When the (11-20) surface of wurtzite AlN [P63mc] (11.0 Å film) is calculated with PBEsol, the calculated band gap is 2.91 eV. When bulk AlN (wurtzite, P63mc) is measured, the band gap is 6.2 eV (298 K).
When a (10-10) slab of wurtzite aluminium arsenide [P63mc] (d_slab = 10.5 Å) is calculated with PBE+D3(BJ), the calculated band gap is 1.61 eV. Experiment gives bulk AlAs (zinc blende, F-43m) a band gap of 2.2 eV (300 K).
When a (11-20)-oriented film of CaAlSi (film thickness ~10 Å, plane indexed on the ordered lattice) is calculated with PBE+D4, the calculated band gap is 0.00 eV.
We ran HSE06 on luzonite-type In0.25Ga0.75As and found that its calculated band gap is 0.69 eV. Experimentally, In0.25Ga0.75As (alloy, F-43m) has a band gap of 1.18 eV (film, strained on GaAs, optical measurement).
We ran GW (G0W0@PBE) on YScSi2O7 [C2] and found that its calculated band gap is 7.68 eV.
We ran r²SCAN on a (110) slab of cubic ZrPtSn [F-43m] (d_slab = 11.3 Å) and found that its calculated band gap is 0.00 eV.
When a (010) slab of monoclinic ordered ZnS0.8Se0.2 [Cm] (d_slab = 5.7 Å) is calculated with PBEsol, the calculated band gap is 2.21 eV.
When orthorhombic Nb3TiO8 [Cmmm] is calculated with r²SCAN, the calculated band gap is 0.00 eV.
We ran LDA (VWN) on 1T-tantalum(IV) sulfide and found that its calculated band gap is 0.00 eV.
We ran HSE06 on a (10-10) slab of wurtzite indium(III) arsenide [P63mc] (d_slab = 15.1 Å) and found that its calculated band gap is 0.92 eV. When InAs (wurtzite, P63mc) is measured, the band gap is 0.48 eV (nanostructure, 10 K, polarized photocurrent spectroscopy).
We ran HSE06@PBE on the (110) surface of LiZnN [F-43m] (8.6 Å film) and found that its calculated band gap is 1.65 eV. In the lab, bulk LiZnN (F-43m) shows a band gap of 1.98 eV (photoacoustic spectroscopy).
When skippenite (Bi2Se2Te) [R-3m] is calculated with LDA, the calculated band gap is 0.37 eV. In the lab, Bi2Se2Te (alloy, R-3m) shows a band gap of 0.25 eV (ARPES at 10-80 K).